First-principles data

| formula | space group | functional | remark | result | measured |
|---|---|---|---|---|---|
| cubic vanadium cobalt oxide (V3Co3O) | Fd-3m | r2SCAN | - | largest atomic moment 2.05 μB; magnetisation 1.20 T; size of the spin polarisation at Fermi level 64 %; lead of parallel spins over the best other order 49 meV per magnetic atom | - |
| TaSi2N4 | R3m | r2SCAN | - | largest atomic moment 0.28 μB; magnetisation 0.00 T; lead of parallel spins over the best other order -35 meV per magnetic atom | - |
| tetragonal manganese iron nitride (Mn2FeN3) | I4/mmm | r2SCAN | - | largest atomic moment 3.38 μB; magnetisation 0.00 T; size of the spin polarisation at Fermi level 0.00 %; lead of parallel spins over the best other order -68 meV per magnetic atom | - |
| tetragonal platinum aluminum oxide (Pt2AlO6) | P42/mnm | r2SCAN | the magnetic order is undecided | largest atomic moment 0.12 μB; magnetisation 0.09 T; size of the spin polarisation at Fermi level 5 %; lead of parallel spins over the best other order 3 meV per magnetic atom | - |
| trigonal magnesium scandium oxide (Mg2ScO3) | P-3m1 | r2SCAN | the magnetic order is undecided | largest atomic moment 0.05 μB; magnetisation 0.02 T; size of the spin polarisation at Fermi level 9 %; lead of parallel spins over the best other order 0.0 meV per magnetic atom | - |
| MnN | P63mc | r2SCAN | the magnetic order is undecided | largest atomic moment 3.00 μB; magnetisation 0.00 T; size of the spin polarisation at Fermi level 0.00 % | MnN (theta-MnN, tetragonally distorted NaCl type, I4/mmm): ordered moment = 3.3 μB (for Mn, 300 K, neutron powder diffraction) |
| Mg3Ti9O16 | Pm | r2SCAN | the magnetic order is undecided | largest atomic moment 0.66 μB; magnetisation 0.15 T | - |
| rhombohedral manganese iron aluminum nitride (MnFeAl4N6) | R3m | r2SCAN | - | largest atomic moment 3.18 μB; magnetisation 0.00 T; size of the spin polarisation at Fermi level 0.00 % | - |